DFT results

According to SevenNet-0 (machine-learned potential), CaV3O8 [P21/m, monoclinic] (remark: without LO-TO splitting) has a highest phonon wavenumber at q = 0 (without LO–TO splitting) of 926 cm⁻¹.
At the r²SCAN level, FeCoGa [I4mm, tetragonal] (remark: doubtful; without LO-TO splitting) shows a highest phonon wavenumber at q = 0 (without LO–TO splitting) of 288 cm⁻¹.
At the GGA-PBEsol level, SrAlGeH [P3m1, trigonal] (remark: without LO-TO splitting) shows a highest phonon wavenumber at q = 0 (without LO–TO splitting) of 1208 cm⁻¹. In the lab, SrAlGeH (P3m1) shows a highest zone-centre phonon of 1250 cm⁻¹ (powder, infrared and inelastic neutron scattering).
At the GGA-PBEsol level, CuHf [Pm-3m, cubic] (remark: without LO-TO splitting) shows a highest phonon wavenumber at q = 0 (without LO–TO splitting) of 149 cm⁻¹.